First-principles data

DFT-HSE06 gives the (010) surface of TaV5C6 (space group C2/m) (8.9 Å film) a vacuum work function of 4.5 eV. DFT-r2SCAN predicts that the (110) surface of Ru2AuAl3 (space group P4/mmm) (10.9 Å film) has a vacuum work function of 4.8 eV. DFT-HSE06 predicts that the (11-20) surface of SrCoGe2 (space group R-3m) (4.0 Å film) (remark: doubtful) has a vacuum work function of 3.4 eV. DFT-PBEsol predicts that the (001) surface of VB (space group Pnma) (6.4 Å film) has a vacuum work function of 4.5 eV. DFT-HSE06 predicts that the (010) surface of Sc6Cu5Zn (space group Cmmm) (6.8 Å film) has a vacuum work function of 3.6 eV. vdW-DF-C09 gives the (001) surface of Ca8PN4 (space group F-43m) (5.2 Å film) (remark: doubtful) a vacuum work function of 0.9 eV. DFT-r2SCAN predicts that the (100) surface of B19 MoRh (11.0 Å film) has a vacuum work function of 4.7 eV. DFT-PBEsol predicts that the (001) surface of perovskite SrIrO3 (space group Pnma) (8.3 Å film) has a vacuum work function of 5.1 eV. In experiments on SrIrO3 (orthorhombic perovskite, Pnma), the work function is 5.3 eV (film, XPS secondary electron cut-off).